Calculated properties

* alpha-PbF2: PBEsol lattice constant a 6.408 Å, lattice constant b 3.864 Å, lattice constant c 7.664 Å, density 8.583 g/cm³, mean distance to the nearest neighbour 2.425 Å, shortest distance from Pb to its first shell of neighbours 2.412 Å; vs measured: a = 6.44, b = 3.899, c = 7.651 Å (diffraction, on the paper's own axes), density = 8.37 g/cm³ (α, PbCl2 type, X-ray)
* AlTa8TiC6 in P-6m2, no. 187, -3% uniaxial strain along [11-20], other dimensions held: PBE longest distance from Ti to its first shell of neighbours 3.105 Å
* Ta4ZrC5 in C2/m, no. 12: PBE density of states within about 0.2 eV of the Fermi level 0.281 states/eV per atom
* RuMo in P-6m2, no. 187, at 5 GPa: r2SCAN lowest optical phonon at the zone centre (negative if imaginary) 130.7 cm⁻¹
* Ti2ZrHf3N6 in P-1, no. 2: PBEsol (remark: doubtful: it relaxed to a cell whose proportions differ from the given one's by over 8%) lowest optical phonon at the zone centre (negative if imaginary) 119.3 cm⁻¹
* body-centered cubic Nb: LDA lattice constant a 3.249 Å, density 8.993 g/cm³, mean distance to the nearest neighbour 2.814 Å; vs measured: a = 3.3 Å (body-centred cubic, 300 K, X-ray diffraction), density = 8.58 g/cm³ (bcc, 293 K, X-ray diffraction)
* YNaAsBr in R3m, no. 160, -2% biaxial strain in the (0001) plane: PET-OMAD-S (machine-learned potential) energy relative to the unstrained cell 5.654 meV/atom, mean in-plane stress, positive in tension -1.760 GPa
* IrTaSi2 in Pmn21, no. 31, +3% biaxial strain in the (001) plane: PBE volume 15.0 Å³ per atom